First-principles data

[r2SCAN] Ruddlesden–Popper Ba3Zr2O7(001) slab: surface energy = 0.6 J/m²
[r2SCAN] ordered Mg0.5Cd0.25Zn0.25Se [I-42m, no. 121]: E_f = -1.1 eV atom⁻¹
[r2SCAN] Cd2InMo3Se8 [R-3m, no. 166]: volume = 25 Å3/atom
[r2SCAN] CuInSiTe4 [I-4]: volumetric mass density = 5.37 g cm⁻³, signed distance to the hull of all other phases (positive above) = 9 meV/atom, E_coh = 3.11 eV atom⁻¹
[strained cells' levels (r2SCAN, without spin-orbit coupling)] kesterite Ag2ZnSnTe4: deformation potential constant for holes = 2.9 eV
[PBEsol] Ag3Au2Sn [Fddd]: magnetization M = 0.0 μ_B/atom
[r2SCAN] L10 MnPd [P4/mmm, no. 123]: volumetric mass density = 9.09 g cm⁻³, signed distance to the hull of all other phases (positive above) = -79 meV/atom, E_coh = 4.21 eV atom⁻¹, DOS at EF = 0.12 per eV per atom
[AMSET without the carriers' screening of phonons (r2SCAN's bands fitted to HSE06's, with spin-orbit coupling)] Bi3W2SbO12 [P1]: n-type carrier mobility at 900 K computed with AMSET = 1 cm²/(V s), AMSET-calculated power factor (PF) at 900 K, maximised over electron concentration = 2.5 μW/(cm K²), Seebeck coefficient calculated with AMSET at 900 K and an electron concentration of 10¹⁹ cm⁻³ = -467 μV K⁻¹, peak dimensionless figure of merit for electron carriers at 900 K with an assumed phonon thermal conductivity κph = 0.19, second-best-axis μn at 900 K computed with AMSET = 2 cm²/(V s), 1/τ_POP (electrons, pure crystal, 900 K) = 993.4 per ps
[r2SCAN] Zn2SiO4 [Pbca]: K0 = 121 GPa
[r2SCAN] CaAs2(301) slab [I4122, no. 98] (remark: perhaps lowered by a distortion): surface energy = 0.3 J/m²
[r2SCAN+rVV10] SrSnO2 [Pmmn, no. 59]: magnetization M = 0.0 μ_B/atom
[r2SCAN] TiSi2O6 [C2/c]: r2SCAN-BTE phonon thermal conductivity at 300 K, maximised over all directions = 13.87 W m⁻¹ K⁻¹
[r2SCAN's bands fitted to HSE06's (with spin-orbit coupling)] Rb2GeS3 [C2/m], temperature: 600, bands: hse06, carriers: holes, doping: 19: input bandgap (HSE06+SOC) = 3.44 eV
[r2SCAN] trirutile Ta2VO6: magnetization M = 0.0 μ_B/atom
[r2SCAN] Ca2ZnSi3(111) slab [Fmmm, no. 69]: work function φ = 4.0 eV
[r2SCAN, from the optical spectrum] Ni19Ge12 [C2, no. 5]: free-carrier plasma frequency ωp = 2.97 eV
[r2SCAN] Mn2VAl [Fm-3m, no. 225]: magnetization M = 1.0 μ_B/atom; vs experiment: saturation moment per atom = 0.5 μB (L2_1 Heusler)
[optB86b-vdW] Ge2Se3 [R-3m]: E_f = -0.2 eV atom⁻¹
[r2SCAN] Ba3MgSn3 [C2/m, no. 12]: volumetric mass density = 5.11 g cm⁻³, signed distance to the hull of all other phases (positive above) = 32 meV/atom, E_coh = 3.25 eV atom⁻¹, DOS at EF = 0.16 per eV per atom
[r2SCAN] C15 GdNi2: K0 = 125 GPa
[PBEsol, on the structure from r2SCANh] rock-salt SrO [Fm-3m]: clamped-ion dielectric permittivity within GGA-PBEsol = 3.86; vs experiment: electronic permittivity = 3.46
[Boltzmann equation in r2SCAN, with Mg's mass set to 88.8] AgMg2GaTe4 [I-42m, no. 121], temperature: 300, mass of: Mg, mass: 88.8: κl,avg (300 K, BTE, r2SCAN, mass of one element modified) = 2.72 W m⁻¹ K⁻¹, phonon thermal conductivity κph in the highest-κ direction at 300 K, from the Boltzmann equation with r2SCAN and a modified mass for one element = 2.78 W m⁻¹ K⁻¹, minimum over directions of the lattice thermal conductivity κl at 300 K from r2SCAN Boltzmann transport with mass substitution on one element = 2.69 W m⁻¹ K⁻¹, r2SCAN-BTE phonon thermal conductivity anisotropy factor (highest/lowest direction) at 300 K after changing the atomic mass of one element = 1.03, isotopically pure average lattice thermal conductivity at 300 K (r2SCAN, BTE, one element's mass changed) = 2.75 W m⁻¹ K⁻¹, average phonon linewidth-to-frequency ratio at 300 K from the r2SCAN Boltzmann transport equation with the mass of one element modified = 1.83 %
[r2SCAN] LaCoSi3 [I4mm]: logarithmic moment ω_log of the Eliashberg spectral function at the r2SCAN level = 24.8 meV, defect-free London length λL with the r2SCAN functional = 61 nm, ξ0 (clean limit, r2SCAN) = 1257 nm, twice the first moment of the Eliashberg function α²F(ω) in r2SCAN = 332 meV²
[HSE06] K4BeP2 [R-3m]: calculated band-gap energy = 1.8 eV